Simulation summary

DFT (PBEsol) gives AlMoN2 (P-3m1) a V/N of 9.1 Å3/atom. r2SCAN+rVV10 gives trigonal Se (P3221) (+1% biaxial strain in the (0001) plane) a V/N of 27.2 Å3/atom. Experimentally, unstrained Se (P3121) has a volume of 26.10 Å³/atom (diffraction). DFT (r2SCAN) predicts that rock-salt SnTe (Fm-3m) has a K$_0$ of 44 GPa. Experimentally, SnTe (Fm-3m) has a bulk modulus of 45.7 GPa (cubic, single crystal, 80 K, from single-crystal elastic constants). PET-OMat-S (machine-learned potential) predicts that orthorhombic NiCoGeSi (No. 31) (biaxially strained by -2.4% in the (001) plane) has an E(ε) − E(0) of 11.84 meV per atom and an average in-plane stress (tensile positive) of -6.288 GPa. DFT (r2SCAN) gives orthorhombic IrTaSi$_2$ (No. 31) a DOS within ~0.2 eV of E$_F$ of 0.354 states/eV per atom. DFT (PBE) predicts that orthorhombic SnHfS$_4$ (No. 65) has a DOS within ~0.2 eV of E$_F$ of 0.062 states/eV per atom. rigid-ion Morse (force field) predicts that trigonal GeSi$_3$O$_8$ (No. 150) (biaxially strained by -1% in the (0001) plane) has a V/N of 17.4 Å3/atom. PBE0@PBE predicts that villiaumite (NaF) (biaxially strained by -1% in the (111) plane) has a calculated band gap E$_g$ of 9.09 eV. As measured, unstrained NaF (Fm-3m) has a band gap of 11.5 eV (approximate). SevenNet-l3i5 (machine-learned potential) gives rhombohedral AlBN$_2$ (No. 160) (biaxially strained by +1% in the (0001) plane) a V/N of 8.5 Å3/atom. DFT (PBE) gives orthorhombic TiSiO$_4$ (No. 65) (+2% (001) biaxial strain, out-of-plane dimension fixed) a mean nearest-neighbour (NN) spacing of 1.861 angstrom, a min. O–1NN distance of 1.825 angstrom and a longest O–X distance (X = first-shell neighbor) of 2.075 angstrom. PBE+D3(BJ) predicts that 1T-SnSe2 (P-3m1) (remark: doubtful) has an average high-frequency dielectric constant of 13.24. Experiment gives it an electronic permittivity of 10.7 (in the basal plane, infrared reflectivity). SevenNet-l3i5 (machine-learned potential) gives tetragonal Sn$_2$LaKO$_6$ (No. 121) an enthalpy of formation of -2.09 eV per atom. rev-vdW-DF2 gives FeSe (P63mc) an enthalpy of formation of 0.07 eV per atom. As measured, FeSe (P4/nmm) has a formation enthalpy of -69 kJ/mol, or -0.358 eV/atom (298 K). DFT (PBE) predicts that orthorhombic CaBaNI (No. 25) (external pressure of 1 GPa) has a DOS within ~0.2 eV of E$_F$ of 0.144 states/eV per atom. DFT (PBE) predicts that wurtzite CdO (No. 186) has a wavenumber of the lowest-lying optical phonon at the Brillouin zone centre (negative if imaginary) of 56.82 cm-1. optB88-vdW gives hexagonal LiCsO (No. 194) an average electron effective mass of 0.49 m_0. PET-OMat-S+D3(BJ) (machine-learned potential) gives Cu2SeSO8 (Amm2, no. 38) (-2% (001) biaxial strain) an E(ε) − E(0) of 4.246 meV per atom and an average in-plane stress (tensile positive) of -3.050 GPa. MACE-MPA-0 (machine-learned potential) predicts that α-quartz SiO$_2$ (No. 152) has a relative total energy (P6222 phase taken as zero) of -3.32 meV per atom. hybrid DFT (HSE06) gives a freestanding sheet of MoS$_2$ an E$_{vac}$ − E$_{VBM}$ of 6.37 eV. DFT (PBEsol) gives tetrataenite (FeNi) (biaxially strained by +1.5% in the (100) plane) a unit-cell parameter c of 3.586 angstrom, a ρ of 8.649 g/cc, a mean nearest-neighbour (NN) spacing of 2.449 angstrom, a min. Ni–1NN distance of 2.449 angstrom, a longest Ni–X distance (X = first-shell neighbor) of 2.506 angstrom and a lattice strain Δd/d$_0$ of the (100) planes of -0.756 %. Measurements on unstrained FeNi (tetrataenite, P4/mmm) find a density of 8.275 g/cm³ (calculated from cell). Measurements on unstrained FeNi (tetrataenite, tetraauricupride type, P4/mmm) find a = 2.533, c = 3.582 Å (primitive tetragonal cell, Z=1). DFT (PBE) gives a freestanding sheet of Mo$_2$SeS$_3$ (remark: doubtful) a CBM depth below vacuum of 3.97 eV. GW (G0W0 from PBE) gives HfPtS4 (P2/m) (-0.75% biaxial strain in the (100) plane) a calculated band gap E$_g$ of 1.35 eV. TPSS gives monoclinic Sb$_6$SeTe$_8$ (No. 8) (remark: doubtful: it includes the strain energy of another functional's geometry) an enthalpy of formation of -0.13 eV per atom. DFT (PBEsol) predicts that tetragonal SnTi$_2$PbO$_6$ (No. 99) (biaxially strained by +0.75% in the (110) plane) has a hole effective mass (harmonic mean over directions) of 0.466 m_0, an E(ε) − E(0) of 0.418 meV per atom and an average in-plane stress (tensile positive) of 0.953 GPa. DFT (PBEsol) predicts that hexagonal Nb$_4$TaN$_5$ (No. 187) has an enthalpy of formation of -1.37 eV per atom. rVV10 gives orthorhombic SnPbCl$_6$ (No. 51) (remark: doubtful) a DOS within ~0.4 eV of E$_F$ of 0.604 states/eV per atom. DFT (PBEsol) predicts that AgCuO (Cmme) (at 2.5 GPa) has a wavenumber of the lowest-lying optical phonon at the Brillouin zone centre (negative if imaginary) of 36.99 cm-1. CHGNet 0.3.0 (machine-learned potential) predicts that rhombohedral SnSi$_3$ (No. 160) (-1.5% [0001] uniaxial strain) (remark: without LO-TO splitting) has a maximum zone-center phonon frequency (no LO-TO splitting) of 349 cm-1. PET-OMat-S+D3(BJ) (machine-learned potential) predicts that orthorhombic Zn$_2$CdS$_3$ (No. 44) (biaxially strained by +1% in the (100) plane) has a V/N of 21.4 Å3/atom. DFT (PBE) predicts that a sheet of In4TeSeS2 (+2% uniaxial strain in its plane, at right angles to a shortest lattice vector, other dimensions held) has an average electron effective mass of 0.20 m_0. MACE-MPA-0 (machine-learned potential) predicts that monoclinic GaIn$_3$Sb$_4$ (No. 8) has a Debye temperature from elastic constants of 194.9 K. SevenNet-l3i5+D3(BJ) (machine-learned potential) gives trigonal BiAlO$_4$ (No. 154) a V/N of 14.6 Å3/atom.